Calculated properties

Task: estimate the r2SCAN+rVV10 result for Be(N3)2 (P42/m).
Answer: V/N 13.0 Å³/atom

In experiments on Ga2S3 (Cc), the volume is 21.34 Å³/atom (294 K, diffraction).
Q: What does r2SCAN+rVV10 give for rhombohedral Ga₂S₃ (R3̄m)?
A: The V/N is 18.9 Å³/atom.